First-principles data

Calculations on ZrS3 [P21/m, #11] (uniaxial strain ∥ [100]: +2%) with TASK yield a calculated energy band gap of 1.85 eV. Experimentally, unstrained ZrS3 (monoclinic, P21/m) has an optical gap of 2.17 eV (single crystal, optical transmission). Calculations on GaSb (sheared by +4.5% between the [110] and [001] axes) with DFT-PBEsol (remark: without LO-TO splitting) yield an ω_max(Γ) of 221 1/cm. Experiment gives GaSb (F-43m) a highest zone-centre phonon of 226 cm⁻¹ (by Raman scattering, on a bulk sample). Calculations on ordered Mg0.25Cd0.25Zn0.5O [I-4m2, #119] with r2SCAN+D3(BJ) (remark: doubtful: it includes the strain energy of another functional's geometry) yield a formation energy of -1.77 eV per atom. With DFT-r2SCAN, we obtain for In2CS [I-42d, #122] a formation energy of -0.03 eV per atom.